How well do first-principles methods describe antiperovskite Mn3AgN (Pm-3m)?

Volume
- experiment: 12.99 Å³/atom (diffraction)
- calculated, r2SCAN: 13.03 Å³/atom
- calculated, PBE: 12.42 Å³/atom
- calculated, SevenNet-l3i5 (machine-learned potential): 12.82 Å³/atom